Simulation summary

| Crystal | Space group | Case | Method | Remark | Result | measured |
|---|---|---|---|---|---|---|
| Mg2GeO4 | Fd-3m | Sr substituting for Mg, 1 in 8 | HSE06 | - | computed largest energy gap near the Fermi level 4.505 eV; computed energy separation between the highest filled and lowest empty states 4.505 eV | Mg2GeO4 (spinel, Fd-3m): optical gap = 5.1 eV (film, spectroscopic ellipsometry) |
| CaZr₂TeO₈ | Cmmm, no. 65 | P incorporated on the O sublattice (next to 1 Ca, 1 Te and 1 Zr), 1 in 16 | HSE06 | - | computed largest energy gap near the Fermi level 2.125 eV; computed energy separation between the highest filled and lowest empty states 2.125 eV; cell spin magnetic moment 1 Bohr magnetons; largest on-site spin moment 0.190 Bohr magnetons | - |
| LaCN₂F | Cmcm, no. 63 | - | HISS | - | computed largest energy gap near the Fermi level 4.542 eV; computed energy separation between the highest filled and lowest empty states 4.542 eV | - |
| Sc₅In₃N₈ | Pmmm, no. 47 | neutral missing Sc atom (site 1 of 2), 32-atom cell | PBEsol | - | computed largest energy gap near the Fermi level 0.916 eV; computed energy separation between the highest filled and lowest empty states 0.000 eV | - |
| CaLu2O4 | Cmcm | - | mBEEF | - | computed largest energy gap near the Fermi level 3.757 eV; computed energy separation between the highest filled and lowest empty states 3.757 eV | - |
| Cd₂Zn₅S₆Te | R3m, no. 160 | - | B3LYP+SOC | - | computed largest energy gap near the Fermi level 1.014 eV; computed energy separation between the highest filled and lowest empty states 1.014 eV | - |
| Cu6SnWSe8 | F-43m | - | r2SCAN+rVV10 | - | computed largest energy gap near the Fermi level 0.358 eV; computed energy separation between the highest filled and lowest empty states 0.358 eV | - |
| fergusonite LuNbO₄ | C2/c, no. 15 | Au incorporated on the Nb sublattice, 1 in 4 | rev-vdW-DF2 | - | computed largest energy gap near the Fermi level 1.586 eV; computed energy separation between the highest filled and lowest empty states 1.586 eV | - |
| rhombohedral perovskite KNbO₃ | - | - | AM05 | - | computed largest energy gap near the Fermi level 2.306 eV; computed energy separation between the highest filled and lowest empty states 2.306 eV | - |
| VPtSe₄ | - | P incorporated on the Se sublattice (site 3 of 4) in a sheet, 12.5% P | HSEsol | - | computed largest energy gap near the Fermi level 0.698 eV; computed energy separation between the highest filled and lowest empty states 0.698 eV; cell spin magnetic moment 1 Bohr magnetons; largest on-site spin moment 0.918 Bohr magnetons | - |
| GeGa₂O₄ | Ama2, no. 40 | Al incorporated on the Ga sublattice, 1 in 12 | DD-r2SCANH | - | computed largest energy gap near the Fermi level 5.964 eV; computed energy separation between the highest filled and lowest empty states 5.964 eV | - |
| V₂Ti₂O₇ | C2/m, no. 12 | Fe incorporated on the Ti sublattice, 1 in 6 | r2SCAN0 | doubtful: the run may have ended in a false, metastable or unconverged electronic or spin state | computed largest energy gap near the Fermi level 1.445 eV; computed energy separation between the highest filled and lowest empty states 1.445 eV; cell spin magnetic moment 14 Bohr magnetons; largest on-site spin moment 3.181 Bohr magnetons | - |
| CdHg₂Zn₃Te₆ | Cm, no. 8 | neutral missing Hg atom (site 2 of 2), 36-atom cell | LDA | - | computed largest energy gap near the Fermi level 0.434 eV; computed energy separation between the highest filled and lowest empty states 0.000 eV | - |
| Cu₂CdSiS₄ | I4̄2m, no. 121 | - | mBEEF | - | computed largest energy gap near the Fermi level 1.560 eV; computed energy separation between the highest filled and lowest empty states 1.560 eV | Cu2CdSiS4 (wurtz-stannite, Pmn21): band gap = 2.45 eV (300 K, indirect) |
| NaLiTa₂S₄ | P3̄m1, no. 164 | neutral Li-on-Na antisite defect, 72-atom cell | HSE06 | - | computed largest energy gap near the Fermi level 1.070 eV; computed energy separation between the highest filled and lowest empty states 1.070 eV | - |
| alpha-cristobalite GeO₂ | - | - | optB86b-vdW | - | computed largest energy gap near the Fermi level 3.585 eV; computed energy separation between the highest filled and lowest empty states 3.585 eV | GeO2 (rutile, P42/mnm): band gap = 4.68 eV (10 K, optical absorption) |